## PtVS4 (space group P2/m, #10), at 2 GPa
GGA-PBE results
density of states N(E) averaged over approximately E_F ± 0.2 eV: 0.421 states/eV per atom
spin polarization around the Fermi energy: 73.57 %
largest on-site spin moment: 1.115 Bohr magnetons

## Ta3Ru2 (space group P4/mmm), -1% biaxial strain in the (100) plane
GGA-PBE results
theoretical E_gap: 0.00 eV

## HfVO4 (space group P-421m), spins alternating (100) planes
GGA-PBEsol results
volume per atom: 11.0 Å^3/atom

## PdPtRb4F12 (space group R-3m, #166), -1.6% biaxial strain in the (0001) plane
GGA-PBE results
theoretical E_gap: 1.55 eV

## Mo (space group Im-3m)
GGA-PBE results
volume per atom: 15.8 Å^3/atom
measured: volume 15.58 Å³/atom (diffraction)

## AlScB2N4 (space group P1, #1), P1 order with 56% unlike pairs
HSEsol results
remark: doubtful: the cells may differ in a second way, such as a distortion that only some of them made, so their differences needn't come from the stated change
theoretical E_gap: 3.25 eV

## CuCoV2Sc2 (space group P4/mmm, #123)
BLYP results
density of states N(E) averaged over approximately E_F ± 0.2 eV: 0.795 states/eV per atom
spin polarization around the Fermi energy: 1.88 %
largest on-site spin moment: 0.591 Bohr magnetons

## Ga3InP4 (space group P3m1)
GGA-PBEsol results
reciprocal of the direction-averaged inverse hole effective mass: 0.258 m₀